DFT results

1. 2H-AlN, +1% isotropic strain within the (101̄0) plane: DFT (PBEsol) volume 10.6 Å³ per atom; vs expt.: unstrained AlN (P63mc): volume 10.43 Å³/atom (diffraction)
2. TaRuN in P4/nmm: DFT (PBE) volume 12.1 Å³ per atom
3. B11 ZrAg in P4/nmm, +2.4% uniaxial strain along [110]: DFT (PBEsol) volume 19.6 Å³ per atom; vs expt.: unstrained ZrAg (P4/nmm): volume 19.85 Å³/atom (diffraction)
4. Hf₂Li in I4/mmm: PET-OMat-S (machine-learned potential) volume 20.7 Å³ per atom